- rutile germanium dioxide, +3% [001]/[100] shear strain: rigid-ion Morse (force field) lowest optical phonon at the zone centre (negative if imaginary) 213.0 cm⁻¹
- LiLu2O3H (Immm): DFT-PBEsol bulk modulus 164 GPa
- 2H-silver: optB88-vdW volume 17.7 Å³ per atom [measured: volume 17.81 Å³/atom (diffraction)]
- ordered SrS0.25Se0.75 (Cmmm): DFT-PBEsol transverse speed of sound in a polycrystal 2.618 km/s, elastic Debye temperature 281.4 K
- Rb2YScS4 (P2/m): mBEEF volume 26.4 Å³ per atom
- V3GaO6 (R3): MACE-MPA-0 (machine-learned potential) elastic constant C44 61.22 GPa, Poisson's ratio (Hill average) 0.357, longitudinal speed of sound in a polycrystal 7.377 km/s, transverse speed of sound in a polycrystal 3.479 km/s, elastic Debye temperature 532.8 K
- Na2AcYTe2S2 (P2/m): MS0 (remark: doubtful: the cell and its end members may not have kept one structure) energy of mixing from Na2AcYS4 and Na2AcYTe4 in the P2/m structure 77.27 meV/atom
- Zr2CoNi (P21/m): PET-OMAD-S (machine-learned potential) (remark: without LO-TO splitting) top optical phonon 222 cm⁻¹
- Y3ScO6 (R-3), under uniaxial strain of -1% in the [11-20] direction: DFT-r2SCAN static permittivity 13.0
- strontium metatantalate (P4/mmm): SOGGA computed band gap 2.08 eV [measured: SrTa2O6 (orthorhombic, Pnma): band gap 4.4 eV]
- BaSrPdO2Se (I4/mmm): DFT-HSE06 elastic constant C33 103.8 GPa, elastic constant C44 16.17 GPa, highest zone-centre vibration of the computed cell 706.7 cm⁻¹, Poisson's ratio (Hill average) 0.286, longitudinal speed of sound in a polycrystal 4.469 km/s, transverse speed of sound in a polycrystal 2.445 km/s
- PtSiS (Pca21): DFT-HSE06 computed band gap 1.80 eV